r2SCAN-L gives monoclinic BiO₃Sr (biaxially strained by +3% in the (010) plane) an average volume per atom of 16.1 Å³ per atom. In the lab, unstrained BiO3Sr (P21/c) shows a volume of 15.38 Å³/atom (diffraction).

HSE predicts that Mg₄NiO₅ [C2/m, no. 12] (↑↑↓ spin order) has a net spin moment of 0.07 Bohr magnetons per atom.

r2SCAN-L predicts that CsKMgPb [Ama2, no. 40] has an average volume per atom of 44.4 Å³ per atom.

GGA-PBEsol gives AgAlCuPt [Pmmm, no. 47] a formation energy from the elements of -0.38 eV per atom.

SCAN+rVV10 gives Mg2WMoN4 [P-6m2] a harmonic mean of the directional hole effective masses of 0.388 m₀.

HSE gives CsHSe [P2₁/m, no. 11] a calculated electronic band gap of 3.67 eV.

GGA-PBEsol predicts that GeS₄Sc₅ [I4/m, no. 87] has a formation energy from the elements of -1.79 eV per atom.

HSE predicts that TiMoHfO9 [P4mm] (remark: doubtful: it relaxed to a cell whose proportions differ from the given one's by over 8%) has an average DOS within approximately ±0.4 eV of the Fermi level of 0.073 states/eV per atom, a spin polarisation near the Fermi level of -90.14 % and a largest local magnetic moment (spin contribution) of 1.761 Bohr magnetons.

MACE-MPA-0 (machine-learned potential) gives Cu₂GdO₄ [I4₁/a, no. 88] an average volume per atom of 11.5 Å³ per atom.

r2SCAN+rVV10 predicts that Cr₂F₇K [Cmmm, no. 65] (constrained to the KTi₂F₇ lattice) has a largest local magnetic moment (spin contribution) of 2.531 Bohr magnetons.

PET-MAD-S 1.6+D3(BJ) (machine-learned potential) predicts that C₂Cl₄N₃P [Cmcm, no. 63] has an average volume per atom of 19.3 Å³ per atom.

MACE-MPA-0 (machine-learned potential) predicts that HfNi₂Si [Pmma, no. 51] has a B_0 of 174 GPa.

r²SCAN predicts that AuLiO₄Sr₂ [P4/mmm, no. 123] has a calculated min. direct gap of 1.670 eV.

DD-RSH-CAM gives BInNa₂S₄ [I4̄, no. 82] a calculated electronic band gap of 4.25 eV.

HSE gives Al₄Co₅Ta [P4/mmm, no. 123] an average DOS within approximately ±0.2 eV of the Fermi level of 0.176 states/eV per atom.

HSE gives MnSe₄TeZn₄ [I4̄, no. 82] a net spin moment of 0.50 Bohr magnetons per atom.